Formula & Symmetry & System & measured & Theory & V/N [Å³/atom] \\
\hline
MnRu2Ga & R-3m & -1.5% biaxial strain in the (10-10) plane & - & PET-OMat-S (machine-learned potential) & 13.2 \\
monoclinic InS$_2$Sb & No. 12 & - & - & HSE06 hybrid DFT & 26.7 \\
rhombohedral BiO$_6$Sr$_3$ & No. 148 & - & - & BLYP & 17.9 \\
tetragonal Fe$_2$GaSi & No. 123 & - & - & MS-B86bl & 11.0 \\
rhombohedral AuCoS$_2$ & No. 166 & - & - & DFT (PBEsol) & 16.3 \\
rhombohedral Cd$_2$InO$_6$Sb & No. 146 & ε_[0001] = +0.75%, uniaxial & - & DFT (PBEsol) & 12.6 \\
TlI-type SSn & - & ε_[010] = -0.8%, uniaxial & unstrained SSn (Pnma): volume = 24.19 Å³/atom (diffraction) & r²SCAN+rVV10 & 23.7 \\
orthorhombic Au$_2$K$_2$Se$_4$Ti & No. 21 & - & - & DFT (PBEsol) & 26.1 \\
cubic Co$_4$CuSe$_8$ & No. 216 & ε_[001] = +2.4%, uniaxial & - & vdW-DF3-opt1 & 18.2 \\
orthorhombic Ge$_2$IrY & No. 63 & under 6 GPa pressure & - & HSE06 hybrid DFT & 18.5 \\
tetragonal MnPt$_6$Zn & No. 123 & - & - & DFT (PBEsol) & 14.5 \\
cubic HfPo & No. 216 & - & HfPo (P63/mmc): volume = 23.95 Å³/atom (diffraction) & PBEsol+SOC & 35.6 \\